Calculated properties

Bi2Sb2Se3Te3 (Cm, monoclinic) (at 4.5 GPa) was studied in PBE+D3(BJ), where its lattice constant a equals 18.94 Å, its lattice parameter b equals 4.104 Å, its lattice constant c equals 7.107 Å, its density equals 7.764 g/cm^3, its nearest-neighbor distance averaged over all atoms equals 2.876 Å and its minimum distance from Bi to its nearest neighbors equals 2.837 Å.
NiNa4O3 (Cc, monoclinic) was studied in PBE+U, where its lattice constant a equals 11.08 Å, its lattice parameter b equals 5.792 Å, its lattice constant c equals 8.154 Å and its lattice angle β of the conventional cell equals 114.1 deg.
Within r²SCAN, Pt2Ru2GeSi3 (Pm) is found to have a lattice constant a of 5.668 Å, a lattice parameter b of 3.201 Å, a lattice constant c of 6.390 Å, a density of 10.73 g/cm^3, a nearest-neighbor distance averaged over all atoms of 2.425 Å and a lattice angle β of the conventional cell of 90.16 deg.
Within GGA-PBE, Hf3N2O3 (Cmcm, orthorhombic) is found to have a lattice constant a of 4.044 Å, a lattice parameter b of 10.54 Å, a lattice constant c of 10.56 Å, a density of 9.020 g/cm^3, a nearest-neighbor distance averaged over all atoms of 2.094 Å and a minimum distance from Hf to its nearest neighbors of 2.073 Å.
In4SbAs3 (P3m1, trigonal) (+1.6% biaxial strain in the (0001) plane) was studied in GGA-PBEsol, where its lattice constant a equals 4.444 Å, its lattice constant c equals 14.25 Å, its density equals 5.491 g/cm^3, its nearest-neighbor distance averaged over all atoms equals 2.671 Å, its minimum distance from Sb to its nearest neighbors equals 2.779 Å and its longest Sb–neighbour distance in the first coordination sphere equals 2.835 Å.
Bi4AlCdSr2 (I-4m2, tetragonal) was studied in GGA-PBE, where its lattice constant a equals 4.799 Å, its lattice constant c equals 21.85 Å, its density equals 7.592 g/cm^3, its nearest-neighbor distance averaged over all atoms equals 3.241 Å, its minimum distance from Bi to its nearest neighbors equals 3.038 Å and its longest Bi–neighbour distance in the first coordination sphere equals 3.518 Å.
In the lab, unstrained BN (wurtzite, P63mc) shows a = 2.553, c = 4.228 Å (XRD) and a density of 3.48 g/cm³ (300 K). w-BN (P63mc, hexagonal) (-2.4% biaxial strain in the (0001) plane) was studied in GGA-PBE, where its lattice constant a equals 2.492 Å, its lattice constant c equals 4.234 Å, its density equals 3.620 g/cm^3, its nearest-neighbor distance averaged over all atoms equals 1.535 Å, its minimum distance from N to its nearest neighbors equals 1.535 Å and its longest N–neighbour distance in the first coordination sphere equals 1.582 Å.
ReSnSe4 (P-6m2, hexagonal) (-0.8% biaxial strain in the (0001) plane) was studied in rev-vdW-DF2, where its lattice constant a equals 3.556 Å, its lattice constant c equals 12.46 Å, its density equals 7.554 g/cm^3, its nearest-neighbor distance averaged over all atoms equals 2.643 Å, its minimum distance from Re to its nearest neighbors equals 2.559 Å and its longest Re–neighbour distance in the first coordination sphere equals 2.559 Å.
Mn4DyHo3P4 (Pmmn, orthorhombic) was studied in GGA-PBE, where its lattice constant a equals 3.870 Å, its lattice parameter b equals 14.22 Å and its lattice constant c equals 7.515 Å.
SnZrS4 (P2/m, monoclinic) (at 2 GPa) was studied in PBE+D3(BJ), where its lattice constant a equals 5.527 Å, its lattice parameter b equals 3.611 Å, its lattice constant c equals 6.341 Å, its density equals 4.440 g/cm^3, its nearest-neighbor distance averaged over all atoms equals 2.543 Å and its minimum distance from Zr to its nearest neighbors equals 2.541 Å.
In12P6BiSb4As (Cm, monoclinic) was studied in GGA-PBEsol, where its lattice constant a equals 14.55 Å, its lattice parameter b equals 13.09 Å, its lattice constant c equals 7.556 Å, its density equals 5.471 g/cm^3, its nearest-neighbor distance averaged over all atoms equals 2.613 Å and its lattice angle β of the conventional cell equals 99.99 deg.
Within GGA-PBEsol, YSn3 (Fm-3m) (at 2 GPa) is found to have a lattice constant a of 7.447 Å, a density of 7.158 g/cm^3, a nearest-neighbor distance averaged over all atoms of 3.225 Å, a minimum distance from Sn to its nearest neighbors of 3.225 Å, a longest Sn–neighbour distance in the first coordination sphere of 3.225 Å and a ΔV/V of -3.096 %.
Within GGA-PBEsol, PtTiRb4Br12 (P-3m1, trigonal) (-0.8% biaxial strain in the (0001) plane) is found to have a lattice constant a of 7.201 Å, a lattice constant c of 12.68 Å, a density of 4.502 g/cm^3, a nearest-neighbor distance averaged over all atoms of 2.720 Å, a minimum distance from Br to its nearest neighbors of 2.472 Å and a longest Br–neighbour distance in the first coordination sphere of 2.500 Å.
WZrN2 (P4/mmm, tetragonal) was studied in GGA-PBEsol, where its lattice constant a equals 3.122 Å, its lattice constant c equals 4.413 Å, its density equals 11.70 g/cm^3 and its nearest-neighbor distance averaged over all atoms equals 2.207 Å.
Measurements on unstrained HfS2 (CdI2 type, P-3m1) find a = 3.62, c = 5.82 Å. Measurements on unstrained HfS2 (hexagonal, P-3m1) find a density of 6 g/cm³. 1T-HfS2 (+1.6% biaxial strain in the (0001) plane) was studied in PBE+D3(BJ), where its lattice constant a equals 3.656 Å, its lattice constant c equals 5.719 Å, its density equals 6.087 g/cm^3, its nearest-neighbor distance averaged over all atoms equals 2.548 Å, its minimum distance from Hf to its nearest neighbors equals 2.548 Å and its longest Hf–neighbour distance in the first coordination sphere equals 2.548 Å.
When unstrained Ti2Sr3O7 (I4/mmm) is measured, a = 3.898, c = 20.341 Å (powder, 300 K, X-ray diffraction). n = 2 Ruddlesden–Popper Ti2Sr3O7 (-0.8% uniaxial strain along [110]) was studied in GGA-PBE, where its lattice constant a equals 3.925 Å, its lattice constant c equals 20.55 Å, its density equals 4.936 g/cm^3, its nearest-neighbor distance averaged over all atoms equals 2.125 Å, its minimum distance from Sr to its nearest neighbors equals 2.505 Å and its longest Sr–neighbour distance in the first coordination sphere equals 2.795 Å.
Within GGA-PBEsol, NiPtFeMn (P4mm, tetragonal) (remark: doubtful) is found to have a lattice constant a of 3.084 Å, a lattice constant c of 5.359 Å, a density of 11.88 g/cm^3 and a nearest-neighbor distance averaged over all atoms of 2.537 Å.
As measured, PtSi (Pnma) has a = 5.61, b = 3.6, c = 5.95 Å (powder, X-ray diffraction, on the paper's own axes). As measured, unstrained PtSi (MnP type, Pnma) has a density of 12.4 g/cm³. Within GGA-PBEsol, MnP-type PtSi (+1% uniaxial strain along [001]) is found to have a lattice constant a of 5.577 Å, a lattice parameter b of 3.592 Å, a lattice constant c of 5.987 Å, a density of 12.36 g/cm^3, a nearest-neighbor distance averaged over all atoms of 2.427 Å and a minimum distance from Pt to its nearest neighbors of 2.427 Å.
Within rev-vdW-DF2, Mo3WTe8 (Pmm2, orthorhombic) (+2% uniaxial strain along [001]) is found to have a lattice constant a of 3.521 Å, a lattice parameter b of 14.01 Å, a lattice constant c of 6.245 Å, a density of 8.043 g/cm^3, a nearest-neighbor distance averaged over all atoms of 2.733 Å and a minimum distance from Mo to its nearest neighbors of 2.732 Å.
Within r²SCAN, Ga2TeS (R-3m, rhombohedral) is found to have a lattice constant a of 3.940 Å, a lattice constant c of 19.13 Å, a density of 5.793 g/cm^3, a nearest-neighbor distance averaged over all atoms of 2.735 Å, a minimum distance from S to its nearest neighbors of 2.690 Å and a longest S–neighbour distance in the first coordination sphere of 2.690 Å.
Measurements on unstrained WO2 (monoclinic, P21/c) find a density of 10.8 g/cm³ (298 K). Within GGA-PBEsol, rutile-type WO2 (+1.6% biaxial strain in the (001) plane) is found to have a lattice constant a of 5.044 Å, a lattice constant c of 2.655 Å, a density of 10.61 g/cm^3, a nearest-neighbor distance averaged over all atoms of 1.995 Å, a minimum distance from O to its nearest neighbors of 1.995 Å and a longest O–neighbour distance in the first coordination sphere of 2.057 Å.
As measured, LiCl (Fm-3m) has a = 5.14 Å (298 K) and a density of 2.068 g/cm³ (rock salt, 295 K, X-ray density). rock-salt LiCl (Fm-3m) was studied in GGA-PBEsol, where its lattice constant a equals 5.061 Å, its density equals 2.172 g/cm^3, its nearest-neighbor distance averaged over all atoms equals 2.530 Å, its minimum distance from Li to its nearest neighbors equals 2.530 Å and its longest Li–neighbour distance in the first coordination sphere equals 2.530 Å.
WSSe (P3m1, trigonal) (+0.75% uniaxial strain along [11-20]) was studied in PBE+D3(BJ), where its lattice constant a equals 3.218 Å, its lattice constant c equals 24.89 Å, its density equals 8.733 g/cm^3, its nearest-neighbor distance averaged over all atoms equals 2.460 Å, its minimum distance from W to its nearest neighbors equals 2.410 Å and its longest W–neighbour distance in the first coordination sphere equals 2.536 Å.
Measurements on unstrained PbSe (Fm-3m) find a = 6.14 Å (powder, X-ray diffraction) and a density of 8.1 g/cm³ (300 K). Within GGA-PBEsol, rock-salt PbSe (Fm-3m) (-1% biaxial strain in the (111) plane) is found to have a lattice constant a of 6.085 Å, a density of 8.441 g/cm^3, a nearest-neighbor distance averaged over all atoms of 3.042 Å, a minimum distance from Se to its nearest neighbors of 3.042 Å, a longest Se–neighbour distance in the first coordination sphere of 3.042 Å and an εzz (z normal to the (111) plane) of 1.087 %.
AlGaInN3 (P3m1, trigonal) was studied in GGA-PBEsol, where its lattice constant a equals 3.266 Å, its lattice constant c equals 16.08 Å, its density equals 5.668 g/cm^3, its nearest-neighbor distance averaged over all atoms equals 1.947 Å, its minimum distance from Ga to its nearest neighbors equals 1.923 Å and its longest Ga–neighbour distance in the first coordination sphere equals 1.988 Å.
A 2D form of MoSSe was studied in GGA-PBE, where its lattice constant a equals 3.249 Å, its nearest-neighbor distance averaged over all atoms equals 2.458 Å, its thickness between the outermost atoms equals 3.234 Å, its minimum distance from S to its nearest neighbors equals 2.420 Å and its longest S–neighbour distance in the first coordination sphere equals 2.420 Å.
Within r²SCAN, IrRu2NbO8 (Imm2, orthorhombic) (at 2.5 GPa) is found to have a lattice constant a of 6.433 Å, a lattice parameter b of 6.551 Å, a lattice constant c of 6.138 Å, a density of 7.900 g/cm^3, a nearest-neighbor distance averaged over all atoms of 1.963 Å and a minimum distance from Ir to its nearest neighbors of 1.971 Å.
Within r²SCAN, Ti2CaBaO6 (P4/mmm, tetragonal) (-1% uniaxial strain along [110]) is found to have a lattice constant a of 3.916 Å, a lattice constant c of 7.867 Å, a density of 5.082 g/cm^3, a nearest-neighbor distance averaged over all atoms of 2.102 Å, a minimum distance from Ba to its nearest neighbors of 2.752 Å and a longest Ba–neighbour distance in the first coordination sphere of 2.853 Å.
ZrHf2C3 (Cmcm, orthorhombic) (-2.4% biaxial strain in the (001) plane) was studied in GGA-PBE, where its lattice constant a equals 4.560 Å, its lattice parameter b equals 13.68 Å, its lattice constant c equals 4.720 Å, its density equals 10.92 g/cm^3, its nearest-neighbor distance averaged over all atoms equals 2.275 Å and its minimum distance from C to its nearest neighbors equals 2.272 Å.
Experiment gives SnCdO3 (perovskite type, Pnma) a density of 7.615 g/cm³ (X-ray cell volume). Within r²SCAN, SnCdO3 (C2/m, monoclinic) is found to have a lattice constant a of 12.27 Å, a lattice parameter b of 3.264 Å, a lattice constant c of 6.767 Å, a density of 6.933 g/cm^3, a nearest-neighbor distance averaged over all atoms of 2.070 Å and a lattice angle β of the conventional cell of 99.24 deg.
RbFeTe2 (C2/c) (-0.75% biaxial strain in the (100) plane) was studied in GGA-PBE, where its lattice constant a equals 8.101 Å, its lattice parameter b equals 12.92 Å, its lattice constant c equals 5.936 Å, its density equals 4.565 g/cm^3, its nearest-neighbor distance averaged over all atoms equals 2.843 Å and its minimum distance from Rb to its nearest neighbors equals 3.749 Å.
Ir3Mn3La2Ge4 (P2/m, monoclinic) was studied in GGA-PBEsol, where its lattice constant a equals 5.464 Å, its lattice parameter b equals 7.674 Å, its lattice constant c equals 5.492 Å, its density equals 10.78 g/cm^3, its nearest-neighbor distance averaged over all atoms equals 2.590 Å and its lattice angle β of the conventional cell equals 118.8 deg.